| crystal | space group | system | theory | remark | total magnetic moment per atom [μB/atom] | experiment |
|---|---|---|---|---|---|---|
| Ag8 Re1 | I4/mmm | - | AM05 | - | 0.2 | - |
| Sn3 V1 | I4/mmm | - | r2SCAN+D3(BJ)-ATM | - | 0.8 | - |
| Fe1 Mn1 | Cmmm | - | vdW-DF2 | doubtful | 0.1 | - |
| HfAl2Mn3 | P4/mmm | - | rev-vdW-DF2+SOC | doubtful: the result may owe much to the strain of another method's geometry | 1.2 | - |
| Mn3 S2 Te2 Zn1 | R3m | - | DFT (PBEsol) | not the ground state | 1.8 | - |
| perovskite SrFeO<sub>3</sub> | - | - | BEEF-vdW | - | 0.7 | saturation moment per atom = 0.7 μB (in a saturating field, 4 K, pulsed-field magnetization along [111]) |
| Br4 Ca1 Cl2 Mn1 | C2 | - | TASK | - | 0.4 | - |
| MnPd5P | P4/mmm | on the lattice of MnNi5P | DFT (r2SCAN) | - | 0.6 | unstrained MnPd5P (anti-CeCoIn5-type tetragonal, P4/mmm): saturation moment per atom = 0.5714 μB (powder, 2 K, isothermal magnetization) |